Computed values

With r2SCAN+rVV10, we obtain for ZnSnSe2 (space group No. 31) a formation energy of -0.64 eV/atom.
Calculations on PmTaBr8 (space group No. 123) with r2SCAN+rVV10 yield a volume of 37.2 Å³/atom.
Calculations on tetragonal tungsten silicide (space group No. 139) with HSE06 hybrid DFT yield a bulk modulus in HSE06 of 243 GPa, a shear modulus in HSE06 of 216 GPa and a Young's modulus in HSE06 of 499 GPa. Experimentally, WSi2 (I4/mmm) has a bulk modulus of 222 GPa, a shear modulus of 204 GPa and a Young's modulus of 468 GPa.
Calculations on YBiCo2Se5 (space group No. 6) with r2SCAN+rVV10 yield a volume of 24.0 Å³/atom.
With HSE06 hybrid DFT, we obtain for BaCuO2 (barium cuprate) (space group No. 63) a largest atomic moment of 0.68 μB and a magnetisation of 0.16 T.
With r2SCAN meta-GGA, we obtain for Nb2MoO6 (space group No. 136) a magnetic moment of 0.00 μB/atom.
With r2SCAN meta-GGA, we obtain for LiCo2Rh (space group No. 216) a largest atomic moment of 2.27 μB, a magnetisation of 1.14 T, a size of the spin polarisation at Fermi level of 61 % and a lead of parallel spins over the best other order of 193 meV per magnetic atom.
With derived from diffusion Monte Carlo on cohesion (with LDA's fixed nodes) and from the RPA on formation and cohesion (on r2SCAN's orbitals), we obtain for dolomite CaMg(CO3)2 (space group R-3) a shortfall of the RPA's cohesive energy of 0.35 eV per atom.
Calculations on PbSb2Te4 (space group No. 12) (non-spin-polarized) with r2SCAN meta-GGA yield a density of 6.18 g/cm³ and a cohesive energy of 2.64 eV/atom.
With r2SCAN meta-GGA, we obtain for Mg3TaO5 (space group No. 1) a density of 5.98 g/cm³, an energy above competing phases of 53 meV/atom and a cohesive energy of 5.97 eV/atom.
Calculations on the TaFe2(3 3 1) surface (space group No. 227) with r2SCAN meta-GGA yield a surface energy of 3.03 J/m2.
Calculations on ScTiCo6 (space group No. 225) with r2SCAN meta-GGA yield a formation energy of -0.08 eV/atom.
With r2SCAN meta-GGA, we obtain for the (111) surface of Li2O (space group Fm-3m) an ionization potential of 4.10 eV.
With r2SCAN+U, we obtain for LiBeTiF7 (space group No. 146) a volume of 15.2 Å³/atom.
With r2SCAN+rVV10, we obtain for Ag3Sn5Bi2 (space group No. 164) a formation energy of 0.12 eV/atom.
Calculations on the ordered In0.5Ga0.5Sb0.5As0.5(11-21) surface (space group No. 156) with r2SCAN+rVV10 yield a surface energy of 0.49 J/m2.
With r2SCAN+U, we obtain for La2CuTcO6 (space group P21/c) a volume of 12.7 Å³/atom.
Calculations on Cr2VO5 (space group No. 9) with r2SCAN+U yield a bulk modulus of 212 GPa.
With r2SCAN+rVV10, we obtain for YHfSnN3 (space group C2/m) a formation energy of -1.40 eV/atom.
With r2SCAN+rVV10, we obtain for In4GeSb2Te (space group No. 121) a volume of 33.5 Å³/atom.
Calculations on MgBeO2 (space group No. 186) with r2SCAN meta-GGA yield a density of 2.90 g/cm³, an energy above competing phases of 270 meV/atom and a cohesive energy of 5.50 eV/atom.
Calculations on Ba8Cu3Nb5O24 (space group Amm2) (double counting: fixed, bands: pbesol, kelvin: 600) with PBEsol+DMFT at 600 K with a fixed double counting, paramagnetic yield a paramagnet's gap by DMFT of 0.0 eV, a mass enhancement by DMFT of 2.47, an electronic heat capacity coefficient γ by DMFT, per formula unit of 17.7 mJ/(mol K²), a paramagnet's largest lasting local moment along one axis by DMFT of 0.46 μB and a largest instantaneous local moment along one axis by DMFT of 0.88 μB.
Calculations on TiRuO4 (space group No. 113) with r2SCAN+U yield a magnetic moment of 0.00 μB/atom.
With DFT (PBEsol), we obtain for Co20Al3B6 (space group No. 225) a volume of 9.5 Å³/atom.
Calculations on Ba3V4Ag3 (space group No. 12) with r2SCAN meta-GGA yield a formation energy of -0.10 eV/atom.
Calculations on LiMgZnAlTe4 (space group No. 82) with r2SCAN+rVV10 yield a formation energy of -0.80 eV/atom.
Calculations on FrFe2Cl7 (space group No. 15) with r2SCAN+U yield a density of 3.19 g/cm³ and an energy above competing phases of 30 meV/atom.
Calculations on gamma-antimony sesquioxide with r2SCAN meta-GGA yield a volume of 17.3 Å³/atom. In experiments on Sb2O3 (Fd-3m), the volume is 17.10 Å³/atom (diffraction).
Calculations on NbCuAu3As3 (space group No. 187) with r2SCAN+rVV10 yield a calculated band gap of 0.00 eV.
Calculations on SrSn4 (space group No. 166) with r2SCAN+rVV10 yield a volume of 33.7 Å³/atom. Experiment gives SrSn4 (Cmcm) a volume of 28.32 Å³/atom (293 K, diffraction).
With r2SCAN meta-GGA, we obtain for MgPo (magnesium polonide) (space group No. 216) a formation energy of -0.78 eV/atom.
With r2SCAN+rVV10, we obtain for CSb3 (space group No. 51) a volume of 28.4 Å³/atom.